Calculated properties

Task: estimate the r²SCAN result for the Sr-Mn-Rh-Cu compound Sr4MnRh4Cu (space group P2/m, No. 10).
Answer: crystallographic density Dx 5.03 g/cm^3, energy relative to competing phases 66 meV atom⁻¹, atomization energy per atom 3.81 eV atom⁻¹ and electronic DOS g(EF) 0.80 per eV per atom

Q: What does r²SCAN give for LuMoN3 (lutetium molybdenum nitride) (space group C2/c, No. 15)?
A: The static dielectric constant for point-charge screening is 17.0.

Task: estimate the r²SCAN result for LaMg2TaO6 (lanthanum magnesium tantalum oxide) (space group Pc, No. 7).
Answer: V/N 11.9 Å³/atom

Q: What does an estimate of Ce³⁺'s light (PBEsol ΔSCF and a learned potential's force constants) give for SrCaBN2Cl (space group Pnma)?
A: The estimated Stokes shift of the Ce³⁺ emission is 0.41 eV and the estimated bandwidth of each component of the Ce³⁺ emission doublet at 300 K is 265 meV.

Q: What does r²SCAN give for the (111) surface of WSi (space group P213)?
A: The surface energy per unit area is 2.50 J m⁻².

Q: What does r²SCAN give for VO2 (vanadium oxide) (space group P42nm, No. 102)?
A: The maximum local moment m_max is 0.85 Bohr magnetons, the μ_0M_s is 0.40 T, the magnitude of the spin polarization at the Fermi level is 100 % and the ferromagnetic stabilization energy relative to the lowest competing magnetic order is 74 meV per magnetic atom.

Task: estimate the r²SCAN result for the (31-1) surface plane of Ca2Hf3O8 (calcium hafnium oxide) (space group C2/m, No. 12) (remark: on (31−1), next to Hf and O).
Answer: r2SCAN activation energy for H2 dissociation from the gas phase 0.51 eV, r2SCAN E_act for H2_ads dissociation 0.67 eV, H2 dissociation TS energy (r2SCAN) 0.51 eV and dissociative chemisorption energy of H2 with fragments on neighbouring sites at the r²SCAN level 0.11 eV

Task: estimate the HSE result for Mo8PdCo7Sr16O48 (space group P-1, No. 2).
Answer: formation energy per atom -2.36 eV atom⁻¹

Q: What does r2SCAN+rVV10 give for Tl2UCl5 (space group Pnma)?
A: The theoretical bandgap energy is 1.31 eV.

Q: What does band alignment in G0W0 (on r2SCAN's bands) give for the (0001) surface plane of Mg2V2O7 (magnesium vanadium oxide) (space group P-3, No. 147) (remark: a learned potential puts a cut that couldn't be used 0.22 J/m² lower)?
A: The ionization energy (G0W0) is 10.53 eV and the E_vac − E_CBM (G_0W_0) is 6.71 eV.

Q: What does r2SCAN+rVV10 give for BiRb2SbTe4 (space group R-3m, No. 166)?
A: The V/N is 37.5 Å³/atom.

Task: estimate the r²SCAN result for the (100) surface plane of TaTc24Ge4 (tantalum technetium germanide) (space group I-43m, No. 217).
Answer: surface energy per unit area 2.12 J m⁻²

Q: What does r2SCAN+rVV10 give for the Hf-Cu-Pb compound Hf2CuPb (space group P4/nmm, No. 129)?
A: The crystallographic density Dx is 12.43 g/cm^3, the energy relative to competing phases is 165 meV atom⁻¹, the atomization energy per atom is 5.18 eV atom⁻¹ and the electronic DOS g(EF) is 0.82 per eV per atom.

Task: estimate the r²SCAN result for WP4O12 (space group I-4, No. 82).
Answer: magnetic moment 0.00 μB/atom

Q: What does r²SCAN give for the (100) surface plane of Ti-Cu-Sn compound Ti3Cu4Sn4 (space group I-42m, No. 121)?
A: The work function is 4.27 eV.

Task: estimate the HSE result for ZrGa2LaCa2Si2BO14 (space group C2, No. 5).
Answer: theoretical smallest direct gap 6.10 eV and crystallographic density Dx 4.41 g/cm^3

Task: estimate the r²SCAN result for the neutral O vacancy in double perovskite OsNiLa2O6 (O-rich).
Answer: defect formation energy 4.59 eV

Task: estimate the HSE result for ThTiO4 (space group I41/amd).
Answer: theoretical smallest direct gap 5.73 eV and theoretical Eg^SOC 5.41 eV

Q: What does r²SCAN give for ScTiC2 (scandium titanium carbide) (space group I41/amd, No. 141)?
A: The theoretical bandgap energy is 0.00 eV.

Q: What does r2SCAN+rVV10 give for AsSeF (space group P21/c, No. 14)?
A: The magnetic moment is 0.00 μB/atom.

Task: estimate the r²SCAN result for Ta2Fe3GaAs (tantalum iron gallium arsenide) (space group R3m, No. 160).
Answer: magnetic moment 0.00 μB/atom

Q: What does r²SCAN give for D0a Ni3Mo?
A: The magnetic moment is 0.00 μB/atom.

Task: estimate the GGA-PBEsol result for tetragonal YC2 (compare: mixture).
Answer: volume calculated with the PBEsol functional 13.46 Å³/atom and formation energy calculated with the PBEsol functional -0.219 eV atom⁻¹
As measured, it has a volume of 13.95 Å³/atom (diffraction) and a formation enthalpy of -26 kcal/mol (298.15 K).

Q: What does r²SCAN give for monoclinic TaLaO4 (space group P21/c, No. 14)?
A: The optical permittivity ε_opt is 4.73, the minimum optical phonon frequency at q = 0 is 29 cm-1 and the maximum zone-center phonon frequency with LO-TO splitting is 865 cm-1.
Measurements on it find an electronic permittivity of 4.63 (monoclinic P21/c, ceramic, 300 K, infrared reflectivity fit).

Q: What does r²SCAN give for WSiO5 (space group P4/n, No. 85)?
A: The V/N is 12.0 Å³/atom.

Q: What does r²SCAN give for the (001) surface plane of Pd4AsS7 (space group P1, No. 1) (slab: large)?
A: The meta-GGA (r2SCAN) adsorption energy for *H is -0.10 eV, the meta-GGA (r2SCAN) adsorption energy for *S is 0.96 eV and the r2SCAN adsorption energy of H relative to that of S is -1.06 eV.

Task: estimate the HSE result for ScGaO3 (scandium gallium oxide) (space group P63/mmc, No. 194).
Answer: magnetic moment 0.00 μB/atom

Q: What does r²SCAN give for Ce20BiO42 (cerium bismuth oxide) (space group P-3, No. 147) (remark: the magnetic order is undecided)?
A: The maximum local moment m_max is 0.13 Bohr magnetons and the μ_0M_s is 0.01 T.

Task: estimate the r²SCAN result for gamma-BeCu.
Answer: K0 156 GPa

Q: What does r2SCAN+U give for Mn5Ba4Rb2TeO18 (space group R-3m, No. 166)?
A: The elongation of the equilibrium crystal habit is 1.68, the area fraction of the dominant facet family in the Wulff shape is 62 %, the ⟨γ⟩_Wulff is 0.72 J m⁻², the ΔEf (5 nm particle) is -2.140 eV atom⁻¹ and the equilibrium morphology sphericity is 0.88.

Q: What does r2SCAN+U+rVV10 give for Ag2MoO4 (space group Fd-3m)?
A: The crystallographic density Dx is 6.32 g/cm^3 and the energy relative to competing phases is -13 meV atom⁻¹.
As measured, it has a density of 6.18 g/cm³ (cubic, 298 K).

Q: What does r2SCAN+U give for CaCu2O4 (calcium copper oxide) (space group I41/a, No. 88)?
A: The crystallographic density Dx is 5.02 g/cm^3 and the energy relative to competing phases is -44 meV atom⁻¹.